Calculated properties

Crystal & Space group & Case & Method & Remark & Result & expt. \\
\hline
In$_2$CdZr & P4/mmm & - & HSE06 hybrid DFT & without LO-TO splitting & highest optical phonon frequency at Γ 186 cm-1 & - \\
GeSe & Cmc21 & - & r2SCAN+D3(BJ) & - & cell volume per atom 26.3 Å³/atom & GeSe (Pnma): volume 22.91 Å³/atom (diffraction) \\
HRhSe₂ & #31 & lattice parameters set to HRhS₂ values & HSE12 & - & calculated E$_g$ (direct) 1.070 eV & - \\
GaIn$_2$Y$_3$La$_3$Ge$_3$ & C2 & - & DFT (PBEsol) & - & cell volume per atom 26.0 Å³/atom & - \\
Al$_3$PtBa & I4mm & - & DFT-LDA & - & electronic DOS in a window of about ±0.2 eV centered on the Fermi energy 0.546 states/eV per atom & - \\
MgSrC$_4$ & Cmmm & - & RPA@r2SCAN & - & enthalpy of formation 0.05 eV/atom & - \\
CdLiNaO$_2$ & C2/m & ε$_{biax}$ = +2.25% in the (001) plane, all other strains zero & HSE06 hybrid DFT & - & calculated energy band gap 2.38 eV & - \\
YLa$_3$GePTe$_2$ & Pm & - & r2SCAN meta-GGA & - & enthalpy of formation -1.68 eV/atom & - \\
In$_2$GeS & R$\bar{3}$m & fixed In$_2$SiS cell & r2SCAN meta-GGA & - & calculated energy band gap 0.00 eV & - \\
Cd$_2$ZnO$_3$ & Cc & - & DFT (PBEsol) & - & cell volume per atom 14.5 Å³/atom & - \\
AlGaCu & P4/nmm & - & DFT (PBEsol) & without LO-TO splitting & highest optical phonon frequency at Γ 308 cm-1 & - \\
Zn$_2$CdMgS$_4$ & P$\bar{4}$2m & - & HISS & - & calculated E$_g$ (direct) 3.695 eV & - \\